DFT results

## monoclinic Y2Mg3Si2 (C2/m)
r²SCAN results
volume: 22.1 Å³ per atom

## triclinic BiSb3P4S4 (P1)
rVV10 results
volume: 27.2 Å³ per atom

## hexagonal Mn5Co (P-62m)
MEAM (force field) results
volume: 12.1 Å³ per atom

## In2TeSe (P-6m2)
rev-vdW-DF2 results
volume: 33.1 Å³ per atom

## triclinic Cd2Zn2Hg2S3Se3 (P1), P1-ordered, unlike-pair fraction 56%
Stillinger-Weber (force field) results
volume: 24.6 Å³ per atom

## monoclinic Ca5P8 (C2/m)
HSE results
volume: 22.5 Å³ per atom

## tetragonal HfPdAg (I4mm)
r²SCAN results
volume: 17.5 Å³ per atom

## trigonal NbZr3Se6Te2 (P3m1)
r2SCAN+D3(BJ) results
volume: 25.9 Å³ per atom

## orthorhombic NiPtCuAl3 (Pmm2), under an applied pressure of 5 GPa
PET-OMat-S (machine-learned potential) results
volume: 15.6 Å³ per atom

## trigonal Ti3MoAl2 (P-3m1), uniaxial strain ε = -0.75% along [0001]
EAM (force field) results
volume: 17.6 Å³ per atom

## trigonal AlSbSiS (P3m1)
rev-vdW-DF2 results
volume: 25.6 Å³ per atom

## CaLaCd (I4mm)
GGA-PBEsol results
volume: 31.3 Å³ per atom

## monoclinic PuGe2 (C2/c), uniaxial strain ε = +0.75% along [001]
GGA-PBEsol results
remark: doubtful: the cells may differ in a second way, such as a distortion that only some of them made, so their differences needn't come from the stated change
volume: 20.5 Å³ per atom
lab value: unstrained PuGe2 (I41/amd): volume 19.36 Å³/atom (diffraction)

## beta-tin Si
rev-vdW-DF2 results
volume: 15.4 Å³ per atom
lab value: Si (Fd-3m): volume 20.02 Å³/atom (diffraction)

## monoclinic CaRu2S5O (Cm), uniaxial strain ε = -1% along [100]
GGA-PBEsol results
volume: 16.0 Å³ per atom

## orthorhombic Co2Ni3Si10 (Immm), +1.2% equibiaxial strain in (001)
GGA-PBEsol results
volume: 12.9 Å³ per atom

## monoclinic Hf3TiRh4Si4 (Pm)
GGA-PBEsol results
volume: 15.1 Å³ per atom

## trigonal NaAgRuCl6 (P312)
GGA-PBEsol results
volume: 23.7 Å³ per atom

## orthorhombic Hf2WTiO8 (C222)
GGA-PBEsol results
volume: 12.9 Å³ per atom

## monoclinic Hg3Bi2S2Cl8 (C2/m), +0.8% equibiaxial strain in (100)
r2SCAN+D3(BJ) results
volume: 26.9 Å³ per atom
lab value: unstrained Hg3Bi2S2Cl8 (C2/m): volume 26.40 Å³/atom (293 K, diffraction)

## rhombohedral GaAl2B2Sb5 (R3m), under an applied pressure of 2 GPa
MACE-MPA-0 (machine-learned potential) results
volume: 24.3 Å³ per atom

## tetragonal ordered CdS0.5Se0.5 (P4/nmm)
rev-vdW-DF2 results
volume: 21.8 Å³ per atom

## SiO2 (P6222)
GGA-PBEsol results
volume: 13.9 Å³ per atom
lab value: volume 13.23 Å³/atom (diffraction)

## Ta4Pd (I4/m), at 10 GPa
BEEF-vdW results
volume: 17.0 Å³ per atom